Computed values

| compound | space group | system | method | remark | result | experiment |
|---|---|---|---|---|---|---|
| Nb4TiSe8Te2 | P3m1 | - | rev-vdW-DF2 | - | N(E) within ~0.4 eV of EF 0.552 states/eV per atom | - |
| C18H14O2Se2 | P-1 | (010) biaxial strain, ε = +1.5% | evGW0@r²SCAN | - | calculated smallest direct gap 2.534 eV | - |
| Sc2PSe | Pmmn | lattice parameters set to Sc2AsSe values | hybrid DFT (HSE06) | - | bulk modulus B 78 GPa | - |
| B2 PdCu | Pm-3m | - | SCAN | - | average vF 3.166 10⁵ m/s | - |
| Mg2CdSe2Te | Cmc21 | - | LMBJ | - | electron effective mass m* 0.24 m_0 | - |
| Li2MgNi3H9 | P-3m1 | +3% biaxial strain in the (0001) plane | hybrid DFT (HSE06) | - | calculated band gap 0.00 eV | - |
| MgZn5S6 | C222 | lattice parameters set to MgCd5S6 values | hybrid DFT (HSE06) | - | calculated smallest direct gap 2.619 eV; harmonic average of the effective mass of holes over crystal directions 0.439 m_0 | - |
| NpNi2Ge2 | P4/mmm | - | DFT (LDA) | - | magnetic moment per atom 0.01 μB per atom | - |
| Y4PSe2O | P2/m | - | DFT (r2SCAN) | - | formation energy per atom -2.20 eV atom⁻¹ | - |
| BaCuZn2 | Cmcm | +3% biaxial strain in the (100) plane | PET-OMat-S (machine-learned potential) | - | E_strained − E_unstrained 7.576 meV per atom; ⟨σ∥⟩ (tension positive) 1.748 GPa | - |
| PdS | P63/mmc | +2% biaxial strain in the (0001) plane, other dimensions held | DFT (r2SCAN) | without LO-TO splitting | highest phonon wavenumber at q = 0 (without LO–TO splitting) 194 cm^-1 | unstrained PdS (tetragonal PdS, P42/m): highest zone-centre phonon = 400.1 cm⁻¹ (ceramic, 10 K, Raman scattering) |
| Ta3SnSi | Cmmm | - | hybrid DFT (HSE06) | - | calculated band gap 0.00 eV | - |
| Cs2CoSeSF | Cm | +2% uniaxial deformation along [11-20], cell otherwise fixed | DFT (r2SCAN) | - | E_strained − E_unstrained 2.532 meV per atom; uniaxial stress (+ tensile, − compressive) 1.725 GPa | - |
| ZrNb3Si2 | Fmm2 | (010) biaxial strain, ε = -1% | SevenNet-l3i5 (machine-learned potential) | - | E_strained − E_unstrained 2.779 meV per atom; ⟨σ∥⟩ (tension positive) -2.647 GPa | - |
| K2CdSnI6 | R3 | - | hybrid DFT (HSE06) | - | calculated smallest direct gap 2.353 eV; harmonic average of the effective mass of holes over crystal directions 0.721 m_0 | - |
| Hf3NbO8 | Cmmm | +2% uniaxial deformation along [001], cell otherwise fixed | PBEsol+DMFT | - | max. long-lived d moment (PM state) 0.942 μ_B; instantaneous d-shell moment (maximum over sites) 1.482 μ_B | - |
| In2Al4N3As3 | Cm | - | TASK | - | N(E) within ~0.4 eV of EF 0.034 states/eV per atom | - |
| CaLaNi4As4 | P4/mmm | - | DFT (r2SCAN) | - | calculated density 7.027 g cm⁻³; average distance from each atom to its closest neighbor 2.513 angstrom; lattice parameter a 4.075 angstrom; unit-cell edge length c 10.15 angstrom; mean bond length between the Ni site and its 4 nearest neighbours 2.348 angstrom | - |
| pyrite IrSe2 | - | - | DFT-PBEsol | - | volume per atom 18.1 Å3/atom | IrSe2 (Pnma): volume = 19.35 Å³/atom (diffraction) |
| LaAgO2 | P63/mmc | lattice parameters set to GdAgO2 values | DFT-PBEsol | - | average distance from each atom to its closest neighbor 2.062 angstrom; mean bond length between the La site and its 6 nearest neighbours 2.327 angstrom | - |
| BaAg2SiO3Se | Cmm2 | (100) biaxial strain, ε = +2% | hybrid DFT (HSE06) | - | longest Ba bond length in the first coordination shell 2.860 angstrom; strain along the (100) plane normal -1.581 % | - |
| CsAuHgSe2 | Cmme | - | GW (G0W0@HSE06) | - | calculated band gap 2.43 eV | - |
| TiCuGa2 | Cmcm | on the lattice of ScCuGa2 | hybrid DFT (HSE06) | - | N(E) within ~0.2 eV of EF 0.438 states/eV per atom | - |
| Y3Li4Ge4 | Immm | - | DFT (r2SCAN) | - | volume per atom 18.7 Å3/atom | - |
| InGaSSe | - | 2D form | DFT (LDA) | - | electron affinity χ 4.01 eV | - |
| W5AlN6 | P3m1 | - | DFT (r2SCAN) | - | elastic stiffness c33 650.3 GPa; elastic stiffness c44 65.92 GPa; ν_VRH 0.378; longitudinal sound speed in the polycrystalline material 5.691 km s⁻¹; vt (polycrystal) 2.519 km s⁻¹; θD from the mean sound velocity 375.0 K | - |
| Tl2CuAuI6 | I4/mmm | - | DFT (r2SCAN) | - | volume per atom 37.7 Å3/atom | - |
| AuNCO | R-3 | - | B3LYP | - | calculated band gap 3.31 eV | - |
| Mn2N | Pnnm | +2% biaxial strain in the (001) plane, other dimensions held | MS0 | - | N(E) within ~0.2 eV of EF 0.420 states/eV per atom; spin polarization near the Fermi level 10.77 %; maximum local spin moment 2.546 μ_B; E_strained − E_unstrained 8.577 meV per atom; ⟨σ∥⟩ (tension positive) 9.447 GPa | unstrained Mn2N (ξ-Fe2N type, Pbcn): ordered moment = 1.4 μB (for Mn, 230 K, neutron diffraction) |
| C28H24N2O4S4 | P-1 | at 2 GPa | rVV10 | doubtful: the cell isn't fully relaxed | calculated band gap 0.77 eV | - |
| M'-YTaO4 | P2/c | - | hybrid DFT (HSE06) | - | calculated smallest direct gap 6.168 eV; harmonic average of the effective mass of holes over crystal directions 1.893 m_0 | YTaO4 (C2/c): band gap = 5.0 eV (transmittance) |
| LuScTa2O8 | P2 | +0.75% biaxial strain in the (100) plane | LAK | - | harmonic average of the effective mass of holes over crystal directions 2.282 m_0 | - |